First-principles data

SrTl2S2 (R-3m, rhombohedral)
functional: rVV10
bulk modulus: 30 GPa

Mg2Cd2HgS5 (P1, triclinic), point defect Al_Mg (site 2 of 2), substituted fraction x = 1/6
functional: r²SCAN
computed widest gap near the Fermi level: 1.612 eV
computed gap between filled and empty levels: 0.000 eV

MnFe2Ni (P4mm, tetragonal), (110) slab, 6.9 Å thin film
functional: HSE06
density of states within about 0.2 eV of the Fermi level: 0.336 states/eV per atom
spin polarisation near the Fermi level: -44.12 %
largest spin moment on one atom: 4.083 μB

MgTaNi2 (P4/mmm, tetragonal), (110) slab, 4.3 Å thin film
functional: PBEsol+DMFT
largest lasting moment of a d shell in the paramagnet: 0.037 μB
largest instantaneous moment of a d shell: 1.007 μB
mass enhancement of the quasiparticles: 1.102

tetragonal cerium dicarbide, (110) slab, 15.7 Å thin film
functional: MS1
work function: 2.40 eV
lab value: CeC2 (I4/mmm): work function 2.49 eV

Pd2Cu7 (P-31m, trigonal)
functional: r²SCAN+SOC
density of states within about 0.2 eV of the Fermi level: 0.345 states/eV per atom

WMo2S5Te, sheet
functional: HSE06
computed widest gap near the Fermi level: 2.102 eV
computed gap between filled and empty levels: 2.102 eV

BaPtAl2 (R3m, rhombohedral), (11-20) slab, 10.9 Å thin film
functional: optB88-vdW
remark: doubtful: it includes the strain energy of another functional's geometry
surface energy: 0.91 J/m²

americium trichloride (AmCl3) (P63/m, hexagonal), (0001) slab, 8.2 Å thin film
functional: MVS
largest spin moment on one atom: 5.964 μB

Hf4TiN5 (I4/m, tetragonal), (001) slab, 4.5 Å thin film
functional: HSE06
computed band gap: 0.00 eV

Ba5Sr5Mg2 (C2/m, monoclinic), point defect Na_Sr (13-fold site), substituted fraction x = 1/15
functional: PBEsol
density of states within about 0.4 eV of the Fermi level: 1.386 states/eV per atom

In7GaAs8 (P2, monoclinic), point defect Si_As (site 4 of 4), substituted fraction x = 1/16
functional: PBEsol
substitution energy: 1.32 eV

Pd3Cu3In2 (Pmmm, orthorhombic)
functional: r²SCAN
lattice constant a: 3.970 Å
lattice constant b: 3.977 Å
lattice constant c: 7.562 Å

Pb6S2SeTe3 (C2/m, monoclinic), (010) slab, 6.6 Å thin film
functional: HISS
ionization potential: 4.65 eV

Ta5W4Al (P4/mmm, tetragonal)
functional: optB88-vdW
remark: doubtful: it includes the strain energy of another functional's geometry
energy of formation: -0.11 eV per atom

W2Mo3AlN6 (P3m1, trigonal), neutral point defect V_Mo (site 3 of 3), 48-atom supercell, referenced to the pure elements
functional: r²SCAN+SOC
defect formation energy: 2.03 eV

B2 PdIn, point defect Ti_In, 12.5% Ti doping
functional: HISS
density of states within about 0.4 eV of the Fermi level: 0.341 states/eV per atom

LaScO3 (P-6m2), (11-20) surface, 17.8 Å film
functional: HSE06
computed band gap: 1.92 eV
lab value: bulk LaScO3 (Pnma): band gap 6.0 eV (onset of optical conductivity)

In2GeS (I-42d, tetragonal), (110) slab, 6.3 Å thin film
functional: HSE06
ionization potential: 4.99 eV

Cs3K3Te2SSe3 (R3, rhombohedral)
functional: HSE06
mean electron mass: 0.41 electron masses

alpha-copper(I) gallium oxide, point defect Te_Cu, 14.3% Te doping
functional: r²SCAN
computed widest gap near the Fermi level: 0.334 eV
computed gap between filled and empty levels: 0.000 eV
lab value: undoped CuGaO2 (R-3m): band gap 2.55 eV (powder, optical absorption)

BeAg2SnS4 (I-4), (100) surface, 14.1 Å film
functional: HISS
ionization potential: 6.38 eV

PtNb2S6, nanosheet
functional: PBEsol
work function: 5.55 eV

Ta2Ti3NbMo10 (Amm2, orthorhombic)
functional: MACE-MPA-0 (machine-learned potential)
transverse speed of sound in a polycrystal: 2.588 km/s
elastic Debye temperature: 343.2 K

diindium pentatelluride(II) (C2/c, monoclinic), nanosheet, 2 ML
functional: r²SCAN+D3(BJ)
electron affinity: 4.00 eV

BaPdGe (P213, cubic), (110) slab, 14.3 Å thin film
functional: r²SCAN+SOC
computed band gap: 0.00 eV

BaPdCu5P2 (P4/mmm, tetragonal), point defect Se_P, substituted fraction x = 1/8
functional: r²SCAN-L
remark: doubtful: it includes the strain energy of another functional's geometry
substitution energy: -0.17 eV

VMoAs4 (Cm, monoclinic), (010) slab, 8.2 Å thin film
functional: r²SCAN
mean distance to the nearest neighbour: 2.500 Å
distance between the film's outermost nuclei: 6.968 Å
shortest distance between two atoms: 2.400 Å

V5Pd7 (C2/m)
functional: PET-MAD-S 1.6 (machine-learned potential)
energy of formation: -0.21 eV per atom

potassium hexachloromanganate(II) (K4MnCl6) (Im-3m, cubic), neutral point defect V_Cl, 44-atom supercell, referenced to the pure elements
functional: r²SCAN+rVV10
defect formation energy: 4.61 eV

InGa3PAs3 (P1, triclinic), (010) slab, 4.0 Å thin film
functional: HSE06
electron affinity: 3.38 eV

WPtAu (P4/nmm, tetragonal)
functional: PET-OMat-S (machine-learned potential)
elastic constant C44: 31.45 GPa
Poisson's ratio (Hill average): 0.379
longitudinal speed of sound in a polycrystal: 3.701 km/s
transverse speed of sound in a polycrystal: 1.634 km/s
elastic Debye temperature: 215.8 K